Calculated properties

PBE run on Tl2ZnBr4 (P21) finished: volume = 36.4 Å³ per atom
PET-OMat-S (machine-learned potential) run on WMoRuCo (Pmmm) finished: lowest optical phonon at the zone centre (negative if imaginary) = 90.86 cm⁻¹
PBEsol run on Tl2Ba2CuO6 (I4/mmm), -1.5% biaxial strain in the (100) plane (remark: doubtful) finished: density of states within about 0.4 eV of the Fermi level = 0.123 states/eV per atom
PW91 run on BiSBr, isolated sheet finished: theoretical band gap = 1.70 eV
revPBE run on ZrTaNbN3 (C2/c), [001] axis strained uniaxially by +1% finished: density of states within about 0.4 eV of the Fermi level = 0.347 states/eV per atom
PBEsol run on FePI (Pmn21), [010] axis strained uniaxially by -2% (remark: doubtful) finished: lattice constant b = 5.002 Å, shortest distance from I to its first shell of neighbours = 2.557 Å, longest distance from I to its first shell of neighbours = 2.810 Å
r2SCAN+rVV10 run on WReS4 (P-6m2) (remark: doubtful: it includes the strain energy of another functional's geometry) finished: energy of formation = -0.67 eV per atom
PBEsol run on LiAgGa2S4 (I-42m), +2.4% equibiaxial strain in (001) (remark: doubtful) finished: hole mass (harmonic mean over directions) = 0.588 m_e, energy relative to the unstrained cell = 5.646 meV/atom
PBE+D3(BJ) run on α-SnO (P4/nmm), -2.4% equibiaxial strain in (001) finished: strain normal to the (001) plane = 1.479 %
rev-vdW-DF2 run on Pb4SSe3 (P4/mmm) finished: volume = 28.7 Å³ per atom
LDA run on Zn2InAlO5 (P63/mmc) (remark: doubtful: it includes the strain energy of another functional's geometry) finished: energy of formation = -2.16 eV per atom
MACE-MPA-0 (machine-learned potential) run on rutile SnO2 (P42/mnm), +0.8% equibiaxial strain in (001) finished: volume = 12.7 Å³ per atom [experiment: unstrained SnO2 (P42/mnm): volume 11.92 Å³/atom (diffraction)]
HSE06@PBE run on Cd6S3Se2Te (Cm), uniaxial [100] strain of +1%, laterally clamped finished: theoretical band gap = 1.17 eV
PBEsol run on Ba2SnTiO6 (Amm2), [001] axis strained uniaxially by +0.5% finished: lattice constant a = 8.024 Å, lattice constant b = 5.766 Å, lattice constant c = 5.821 Å, density = 6.624 g/cm³, mean distance to the nearest neighbour = 2.118 Å, shortest distance from Sn to its first shell of neighbours = 2.044 Å
RPBE run on NiAg2In (P3m1), at 6 GPa finished: density of states within about 0.2 eV of the Fermi level = 0.570 states/eV per atom, mean Fermi velocity = 5.310 10⁵ m/s
PBEsol run on Ti3C2Si MAX phase finished: volume = 11.8 Å³ per atom [experiment: volume 11.89 Å³/atom (diffraction)]